Calculations on orthorhombic Ag$_2$NiSn (space group Pmmn) with r²SCAN yield a calculated bandgap of 0.00 eV.
With PBEsol, we obtain for rhombohedral MgNiFe4O8 (magnesium nickel iron oxide) (space group No. 160) ((0001) in-plane biaxial strain of -0.8%) (remark: not the ground state) a calculated bandgap of 0.00 eV. Measurements on MgNiFe4O8 (alloy, Fd-3m) find a band gap of 1.85 eV (nanostructure, diffuse reflectance).
With HSEsol, we obtain for rhombohedral TiSiC$_2$ (space group R3m) (biaxially strained by +2% in the (0001) plane) a calculated bandgap of 2.08 eV.
With HSE06, we obtain for monoclinic lanthanum borate a calculated bandgap of 6.26 eV.
Calculations on Sc2Ge2O5 (space group P-3m1) with GW (G0W0 from PBE) yield a calculated bandgap of 1.43 eV.
Calculations on rhombohedral TiRuCN (space group R3m) with r²SCAN yield a calculated bandgap of 0.00 eV.
With HSE06, we obtain for monoclinic Sc$_2$InGaO$_6$ (space group Cm) a calculated bandgap of 4.62 eV.
Calculations on hexagonal Ba$_2$Mn$_2$As$_2$O (space group P6$_3$/mmc) with PBEsol (remark: not the ground state) yield a calculated bandgap of 0.00 eV.
Calculations on tetragonal HfZr$_3$O$_8$ (space group P$\bar{4}$m2) (biaxially strained by -0.8% in the (001) plane) with PW91 yield a calculated bandgap of 4.06 eV.
Calculations on cubic PTO (space group Pm$\bar{3}$m) (in the unit cell of PbHfO$_3$) with mBJ yield a calculated bandgap of 2.30 eV.
With HSE06@PBE, we obtain for hexagonal tungsten dioxide (space group P6$_3$/mmc) a calculated bandgap of 1.84 eV.
With PBE, we obtain for trigonal WTa$_3$Se$_6$Te$_2$ (space group P3m1) a calculated bandgap of 0.00 eV.
Calculations on CuGaSiO4 (space group Cc) (-1% biaxial strain in the (001) plane) with HSE06 yield a calculated bandgap of 1.75 eV.
Calculations on zinc-blende ZnSe (uniaxial strain ε = +1% along [111]) with PBE yield a calculated bandgap of 1.16 eV. Experiment gives unstrained ZnSe (zincblende, F-43m) a band gap of 2.67 eV.
With PBE0, we obtain for low cristobalite (silicon dioxide) a calculated bandgap of 8.18 eV. In the lab, SiO2 (phase not stated) shows a band gap of 9.0 eV (indirect).
Calculations on tetragonal Cu$_2$HgSnSe$_4$ (space group I$\bar{4}$) (biaxially strained by +2% in the (001) plane) with LDA (VWN) yield a calculated bandgap of 0.00 eV. In experiments on unstrained Cu2HgSnSe4 (tetragonal, I-42m), the band gap is 0.17 eV.
Calculations on Ta3W (space group Cmmm) with PBE yield a calculated bandgap of 0.00 eV.
With PBE, we obtain for wadsleyite (magnesium orthosilicate) (uniaxial strain ε = -1% along [001]) a calculated bandgap of 4.74 eV. Experimentally, unstrained Mg2SiO4 (forsterite, Pnma) has a band gap of 7.8 eV.
With PBE, we obtain for orthorhombic HfTiSi$_2$ (space group Pmmn) a calculated bandgap of 0.00 eV.
Calculations on MgZnO2 (space group P3m1) (+1.5% uniaxial strain along [0001]) with WC yield a calculated bandgap of 1.68 eV. Measurements on MgZnO2 (alloy, P63mc) find a band gap of 4.5 eV (film).
With PBEsol, we obtain for tetragonal Cs$_2$LiBiI$_6$ (space group P4/mmm) (remark: doubtful: the gap is so narrow that the bands may be crossed or inverted) a calculated bandgap of 0.08 eV.
With optB88-vdW, we obtain for orthorhombic W$_3$MoS$_8$ (space group Imm2) a calculated bandgap of 0.96 eV. As measured, Mo0.25W0.75S2 (alloy, P63/mmc) has a band gap of 2.27 eV (1 layer, 300 K, scanning tunnelling spectroscopy).
Calculations on Mo$_2$GaC MAX phase (biaxially strained by +1.2% in the (0001) plane) with PBEsol yield a calculated bandgap of 0.00 eV. Experimentally, unstrained Mo2GaC (P63/mmc) has a band gap of 0 eV (a metal, no gap).
With LDA, we obtain for Ag5Pb2O6 (space group P-31m) a calculated bandgap of 0.00 eV. When Ag5Pb2O6 (P-31m) is measured, the band gap is 0 eV (a metal, no gap).
Calculations on a free-standing 2D crystal of Ta$_2$W$_2$MoS$_{10}$ with optB88-vdW yield a calculated bandgap of 0.00 eV.
Calculations on orthorhombic YScInN$_3$ (space group Imm2) with WC yield a calculated bandgap of 1.08 eV.
Calculations on cubic perovskite calcium zirconium oxide (in the unit cell of SrZrO$_3$) with LDA yield a calculated bandgap of 3.09 eV.
Calculations on trigonal TiPt$_3$S$_6$Se$_2$ (space group P3m1) (biaxially strained by -1.2% in the (0001) plane) with GFN1-xTB (tight binding) yield a calculated bandgap of 0.00 eV.
With r²SCAN, we obtain for hexagonal Co$_3$Fe (space group P$\bar{6}$m2) a calculated bandgap of 0.00 eV.
Calculations on tetragonal IrRhAl$_2$ (space group P4/mmm) (biaxially strained by -1% in the (001) plane) with r²SCAN yield a calculated bandgap of 0.00 eV.
With PBE+D4, we obtain for rhombohedral CdSiN$_2$ (space group R3m) a calculated bandgap of 0.00 eV.
With LDA, we obtain for tetragonal YScPb (space group I4/mmm) (in the unit cell of YScGe) a calculated bandgap of 0.00 eV.